Simulation summary

Formula	Symmetry	System	Theory	Remark	Result	experiment
TaSbS5	I4mm, #107	-	SCAN	-	D(E) averaged from about 0.2 eV below to about 0.2 eV above E_F 0.415 states/eV per atom	-
ZnO	F-43m	-2% biaxial strain in the (111) plane	PET-MAD-S 1.6 (machine-learned potential)	-	E_strain 7.648 meV atom⁻¹; average of the two in-plane principal stresses (tension taken as positive) -5.107 GPa	-
chalcopyrite magnesium germanium arsenide	-	-	PET-OMAD-S (machine-learned potential)	-	mean atomic volume 24.6 Å³/atom	-
rock-salt HfN	Fm-3m	-1.5% biaxial strain in the (001) plane	r²SCAN	doubtful	E_strain 12.29 meV atom⁻¹	-
Mg2ZnO3	P-3m1, #164	-1% biaxial strain in the (11-20) plane	GGA-PBEsol	without LO-TO splitting	highest phonon wavenumber at q = 0 (without LO–TO splitting) 624 cm^-1	-
L12 LuAl3	-	on the lattice of LuGa3	GGA-PBE	-	calculated band gap 0.00 eV	unstrained LuAl3 (Pm-3m): band gap 0 eV (a metal, no gap)
Mg2PdZn	P4/mmm, #123	+1% uniaxial strain along [001]	revTPSS	-	D(E) averaged from about 0.2 eV below to about 0.2 eV above E_F 0.308 states/eV per atom	-
K2SnBr6	P21/c	-1.5% biaxial strain in the (001) plane	SevenNet-l3i5 (machine-learned potential)	-	E_strain 0.297 meV atom⁻¹; average of the two in-plane principal stresses (tension taken as positive) -0.086 GPa	-